First-principles data

Q: What does PBEsol give for a neutral La vacancy in La2FePdO6 in R-3, no. 148 (30-atom supercell, elemental reference states) (remark: not the ground state; doubtful)?
A: The E_f is 8.25 eV.

Q: What does r2SCAN give for the (100) surface of Hf5N4 in I4/m (10.6 Å film)?
A: The E_vac − EF is 2.79 eV.

Q: What does LDA give for a (101) slab of Mg2Sc2Zr in I4/mmm, no. 139 (film 9.5 angstroms in thickness)?
A: The E_vac − EF is 3.52 eV.

Q: What does PBEsol give for CsCl-type iron monoaluminide?
A: The electronic density of states near the Fermi level (within about 0.4 eV) is 1.169 states/eV per atom, the spin polarization near EF is -57.82 % and the highest spin moment of any atom is 0.696 μB.
Measurements on it find an ordered moment of 0 μB (for Fe).

Task: estimate the PBEsol+DMFT result for ScMnRuSi2 in I-4m2, no. 119.
Answer: largest screened d-shell local moment in the paramagnetic phase 2.604 μB and instantaneous d-shell moment (maximum over sites) 2.973 μB

Q: What does r2SCAN give for a neutral La-on-Sn antisite in La5AgSn2 in I4/mmm (32-atom cell, from the pure elements)?
A: The E_f is 2.63 eV.

Q: What does r2SCAN give for a (110) slab of Ra2SrPtO6 in Fm-3m, no. 225 (film 9.1 angstroms in thickness)?
A: The electronic density of states near the Fermi level (within about 0.2 eV) is 0.986 states/eV per atom.

Task: estimate the r2SCAN result for MgYRh4Sb2 in R-3m, no. 166.
Answer: ΔHf -0.68 eV per atom

Task: estimate the r2SCAN+rVV10 result for a neutral Ni interstitial in NiSO4 (nickel sulfate) in Cmcm, no. 63 (36-atom supercell, elemental reference states) (remark: not the ground state; doubtful: it includes the strain energy of another functional's geometry).
Answer: E_f 3.07 eV

Task: estimate the PBEsol result for a neutral Mo antisite on the Ir site (next to 12 Ir) in MoIr7 in Fm-3m, no. 225 (32-atom supercell, Ir-rich conditions) (remark: doubtful).
Answer: E_f 0.04 eV

Q: What does r2SCAN give for a (100) slab of Mg2TaN3 in Cmc2_1, no. 36 (film 10.1 angstroms in thickness)?
A: The surface formation energy is 1.33 J/m^2.

Q: What does LDA give for LaPd2SbP in P4/nmm, no. 129 (remark: doubtful: it includes the strain energy of another functional's geometry)?
A: The ΔHf is -1.00 eV per atom.